{"formula": "C40 TiSi2", "sg": "P6222", "case": "+0.5% uniaxial strain along [1-100]", "experiment": "unstrained TiSi2 (Fddd): volume 14.14 Å³/atom (diffraction)", "xc": "HSE06", "mean atomic volume [Å³/atom]": 13.9}